ScFe4Co3 (space group P4/mmm) by DFT (r2SCAN) -> shear modulus 100 GPa, Young's modulus (Y) 247 GPa
La2Cu2O5 (space group Cmcm) by r2SCAN+U+rVV10 -> ΔE_f -2.40 eV/atom
BiCu6Mg4SbO12 (space group P-31m) by r2SCAN+rVV10 -> calculated E_gap 0.34 eV
Ca4Ga (space group Pbcm), interstitial N atom (N_i) by DFT (r2SCAN) -> Δμ_tot of the cell upon incorporation of a single N atom -2.62 μ_B
W3Te2Se4 (space group C2/c) by hybrid DFT (HSE06) -> calculated E_gap 1.42 eV
Ca2LaCu4O8 (space group P2/c) by DFT (r2SCAN) -> maximum atomic magnetic moment μ_max 0.55 μ_B, magnetic polarization J 0.00 T, abs((N_↑ − N_↓)/(N_↑ + N_↓)) at E_F 0.00 %, magnetic energy difference ΔE = E_other − E_FM (lowest-energy other order) -5 meV per magnetic atom
LuSnF7 (space group P2_1/c) by DFT (r2SCAN) -> volume 14.1 Å^3/atom
Si3N4 (space group C2/m) by hybrid DFT (HSE06) -> calculated E_gap 4.96 eV [expt.: Si3N4 (cubic spinel, Fd-3m): band gap 4.8 eV (powder, soft X-ray absorption and emission spectroscopy)]